Computed values

* PbSnO<sub>2</sub> (lead tin oxide) in P4/nmm, +1.6% biaxial strain in the (001) plane, other dimensions held: PET-OMAD-S+D3(BJ) (machine-learned potential) (remark: without LO-TO splitting) maximum zone-center phonon frequency (no LO-TO splitting) 475 1/cm
* ZrTaCo6Al4 in Pmm2: PBE E<sub>f</sub> -0.46 eV/atom
* ScIn2YN4 in P3m1, -1.5% biaxial strain in the (11-20) plane: r2SCAN unit cell dimension a 3.627 angstrom, length of lattice vector c 10.79 angstrom, density 5.577 g cm⁻³, mean NN distance 2.142 angstrom, minimum first-shell distance around In 2.173 angstrom, d<sub>max</sub> from In to its first coordination shell 2.200 angstrom
* CoPtPdNi intermetallic in P4mm: PBE density of states N(E) averaged over approximately E<sub>F</sub> ± 0.2 eV 1.177 states/eV per atom, mean Fermi velocity ⟨v<sub>F</sub>⟩ 3.195 10⁵ m/s, spin polarization around the Fermi energy -64.73 %, maximum local spin moment 1.949 μB, directionally averaged bare plasma frequency 6.133 eV, bare in-plane plasma frequency ω<sub>p</sub>,ab 6.485 eV
* ordered Sn<sub>1.5</sub>Ge<sub>0.5</sub>C in P3m1: PET-OMAD-S (machine-learned potential) bulk elastic modulus 89 GPa
* SnPtSe<sub>4</sub> (tin platinum selenide), two-dimensional structure, +2% biaxial strain in its plane: revPBE IP 5.48 eV
* Sr<sub>2</sub>ScNbO<sub>6</sub> (strontium scandium niobium oxide) in I4/mmm: PBEsol computed VBM–CBM gap 2.74 eV
* defect chalcopyrite CdAl<sub>2</sub>Te<sub>4</sub> in I-4, +3% biaxial strain in the (001) plane: LDA (VWN) computed VBM–CBM gap 1.57 eV
* WSSe, two-dimensional structure, +0.75% biaxial strain in its plane: MACE-MPA-0 (machine-learned potential) lowest optical phonon frequency at Γ (imaginary shown as negative) 175.1 1/cm
* RbO4Cl in F-43m: PBE density 2.585 g cm⁻³, mean NN distance 1.769 angstrom, unit cell dimension a 7.803 angstrom, average Rb-site bond length (12 nearest neighbors) 3.281 angstrom; vs experiment: a = 7.7 Å (cubic KClO4 type, form stable above 279 C); RbO4Cl (orthorhombic, Pnma): density 3.014 g/cm³ (single crystal)
* PbCdSnTe<sub>3</sub> (lead cadmium tin telluride) in Cm, +3% uniaxial strain along [100]: PET-OMat-S (machine-learned potential) volume 33.5 Å3/atom
* In<sub>4</sub>AsPN<sub>2</sub> in P-42m: PBEsol G<sub>VRH</sub> 31.09 GPa, E<sub>VRH</sub> 83.33 GPa, single-crystal elastic constant C11 119.5 GPa, single-crystal elastic constant C12 71.59 GPa, single-crystal elastic constant C13 72.82 GPa, single-crystal elastic constant C33 109.1 GPa
* Pb3Zr2TiO9 in Amm2: PBE E<sub>f</sub> -2.43 eV/atom
* monoclinic aluminum orthoniobate in C2/m, +4.5% biaxial strain in the (100) plane: PBE unit cell dimension a 11.91 angstrom, b 3.966 angstrom, length of lattice vector c 6.836 angstrom, density 3.992 g cm⁻³, mean NN distance 1.879 angstrom, minimum first-shell distance around Al 1.854 angstrom; vs experiment: AlNbO4 (C2/m): a = 12.156, b = 3.735, c = 6.489 Å (X-ray powder diffraction, on the paper's own axes)
* Al4Sb3P in P-43m, -3% biaxial strain in the (001) plane, other dimensions held: PBEsol (remark: doubtful) energy relative to the unstrained structure 22.05 meV per atom
* Nb4CO3 in Pmmm: PBEsol density 8.219 g cm⁻³, mean NN distance 2.169 angstrom, unit cell dimension a 2.966 angstrom, b 4.397 angstrom, length of lattice vector c 6.687 angstrom, average O-site bond length (6 nearest neighbors) 2.251 angstrom
* Mn<sub>6</sub>SiSnC<sub>2</sub> in P4/mmm: r2SCAN magnetic moment per atom 1.52 μB/atom
* NaAlGe (sodium aluminum germanide) in F-43m: PBEsol lowest optical phonon frequency at Γ (imaginary shown as negative) 237.1 1/cm
* ordered Hf<sub>0.75</sub>Zr<sub>0.25</sub>O<sub>2</sub> in Amm2, +2% uniaxial strain along [001]: PBEsol volume 11.0 Å3/atom
* ordered Ir<sub>2</sub>Ge<sub>0.5</sub>Si<sub>0.5</sub> in P-6m2: PBE volume 14.3 Å3/atom
* AgAu<sub>2</sub>Sn intermetallic in F-43m: PBEsol density of states N(E) averaged over approximately E<sub>F</sub> ± 0.2 eV 0.272 states/eV per atom, mean Fermi velocity ⟨v<sub>F</sub>⟩ 9.416 10⁵ m/s
* coesite (SiO2) in C2/c, -1.5% biaxial strain in the (001) plane: MACE-MPA-0 (machine-learned potential) (remark: without LO-TO splitting) maximum zone-center phonon frequency (no LO-TO splitting) 1215 1/cm; vs experiment: unstrained SiO2 (rutile (stishovite), P42/mnm): highest zone-centre phonon 967 cm⁻¹ (Raman scattering)
* In3AlGa2As6 in P31m: r2SCAN single-crystal elastic constant C13 31.01 GPa, single-crystal elastic constant C33 138.9 GPa, single-crystal elastic constant C44 28.96 GPa, Voigt-Reuss-Hill Poisson ratio ν<sub>VRH</sub> 0.267, empirical Vickers hardness estimate 5.288 GPa, polycrystalline longitudinal sound velocity 4.608 km/s
* InGa7Se4S4 in Cm, +1% uniaxial strain along [010]: PBE+D3(BJ) d<sub>max</sub> from Se to its first coordination shell 2.611 angstrom, mean lateral strain ε<sub>lat</sub> -0.218 %